Sn3Ge5Pb6 (Cm, no. 8)
functional: r2SCAN
volume: 33.2 Å³ per atom

GaIn2As3 (Immm, no. 71)
functional: r2SCAN
volume: 21.7 Å³ per atom

C4H7BrINS2 (Cc), at 12 GPa
functional: rVV10
volume: 10.3 Å³ per atom
observed: C4H7BrINS2 (Cc) at ambient pressure: volume 14.56 Å³/atom (293 K, diffraction)

C8H6N2O2S4 (P-1, no. 2), under an applied pressure of 1.5 GPa
functional: rVV10
volume: 11.3 Å³ per atom
observed: C8H6N2O2S4 (P-1) at ambient pressure: volume 12.81 Å³/atom (298 K, diffraction)

Pb2AuPt (P-3m1, no. 164)
functional: PBEsol
volume: 23.4 Å³ per atom

TaNb11 (Cmmm, no. 65), under an applied pressure of 6 GPa
functional: GFN1-xTB (tight binding)
volume: 18.0 Å³ per atom

Os9O10 (P-1, no. 2)
functional: MACE-MPA-0 (machine-learned potential)
volume: 11.9 Å³ per atom

Ga2In2NAs3 (P3m1, no. 156)
functional: SevenNet-0 (machine-learned potential)
volume: 23.4 Å³ per atom

B2 NpSe
functional: PBEsol
volume: 20.9 Å³ per atom

Pb5SO8 (P2_1/c, no. 14), biaxial ε_∥ = +1%, (001) plane
functional: r2SCAN
volume: 18.2 Å³ per atom
observed: unstrained Pb5SO8 (P21/c): volume 17.52 Å³/atom (diffraction)

hcp Sn (P6_3/mmc, no. 194)
functional: MACE-MPA-0 (machine-learned potential)
volume: 27.5 Å³ per atom
observed: Sn (I41/amd): volume 27.06 Å³/atom (298 K, diffraction)

Co2Mn2Y (I4/mmm, no. 139), biaxial ε_∥ = +1%, (110) plane
functional: r2SCAN
remark: doubtful
volume: 15.7 Å³ per atom